HSE gives LuScSi2O7 (C2/c) (C2 order with 33% unlike pairs) (remark: doubtful: it includes the strain energy of another functional's geometry) a relative energy vs. the C2 ordering with 100% heteroatomic pairs of 10.35 meV/atom.

LDA+U gives tetragonal MgO4Sn3 (I4mm, no. 107) a calculated minimum direct energy gap of 1.972 eV.

r²SCAN predicts that tetragonal Hf2O6SnSr (P4/mmm, no. 123) has a calculated E_gap of 3.48 eV.

mBJ gives Ga6NP5 (C222) (remark: doubtful) a m_e* of 0.20 mₑ.

GGA-PBE predicts that orthorhombic GaO4V (Pmc21, no. 26) (-3% biaxial strain in (001), no Poisson relaxation) has a strain-induced change in total energy of 18.75 meV/atom and a mean in-plane normal stress in the tension-positive convention of -8.912 GPa.

GGA-PBEsol predicts that orthorhombic Ge3SiSn2 (Imm2, no. 44) (biaxial ε_∥ = +0.5%, (001) plane) has an atomic volume of 26.2 Å3/atom.

GGA-PBE gives trigonal CGa2O (P3m1, no. 156) (external pressure of 5 GPa) an average DOS within approximately ±0.2 eV of the Fermi level of 0.125 states/eV per atom.

GGA-PBEsol gives rhombohedral AlIn2O6Sc (R3, no. 146) a hole conductivity effective mass (directional harmonic mean) of 1.544 mₑ, a G_VRH of 77.14 GPa, a VRH-averaged elastic modulus E of 203.1 GPa, an elastic constant C11 of 321.1 GPa and an elastic constant C12 of 164.4 GPa.

GGA-PBE gives cubic Ga3O4 (Fd-3m, no. 227) (ε_[001] = +0.8%, uniaxial) a crystal density of 5.669 g/cm³, a mean nearest-neighbour distance of 2.049 angstrom, a shortest Ga–neighbor distance in the first coordination shell of 2.048 angstrom, a maximum distance from Ga to its first-shell neighbors of 2.062 angstrom and an average transverse strain of -0.291 %.

HSE gives cubic AgCs2I6In (Fm-3m, no. 225) a calculated minimum direct energy gap of 0.190 eV.

r2SCAN+D3(BJ)-ATM gives monoclinic CdO3Sn2 (C2/m, no. 12) (ε_[010] = -1.2%, uniaxial) an atomic volume of 17.4 Å3/atom.

GW (G0W0 from PBE) gives cubic perovskite CsCaCl3 (Pm-3m) (+3% biaxial strain in the (110) plane, other dimensions held) a calculated minimum direct energy gap of 7.809 eV.

Measurements on BaMnO3 (P63cm) find an ordered moment of 1.31 μB (for Mn, at 1.7 K, by neutron diffraction, on a powder). LDA+U gives 4H-BaMnO3 (biaxial ε_∥ = +3%, (11-20) plane) (remark: not the ground state) a highest spin moment of any atom of 2.934 μ_B.

PBE+D3(BJ) predicts that nevskite (BiSe) (biaxial ε_∥ = +1.6%, (0001) plane) has a perpendicular strain ε_⊥ along the (0001) normal of -1.883 %.

GGA-PBEsol gives a 2D sheet of Ge a mean nearest-neighbour distance of 2.331 angstrom, a thickness t measured between outermost atomic centres of 0.000 angstrom, a length of lattice vector a of 4.038 angstrom and a Ge-site bond length averaged over the 3 nearest neighbours of 2.331 angstrom.

GGA-PBE predicts that Cs2AgBiCl6 double perovskite (Fm-3m) has a m_e* of 0.37 mₑ.